| crystal | symmetry | theory | V/N [A^3/atom] | measured |
|---|---|---|---|---|
| rutile-type IrO2 | - | r2SCAN+D3(BJ)-ATM | 10.6 | volume = 10.68 Å³/atom (diffraction) |
| GaPO4 | I-4 | MACE-MPA-0 (machine-learned potential) | 16.0 | GaPO4 (P3121): volume = 12.60 Å³/atom (173 K, diffraction) |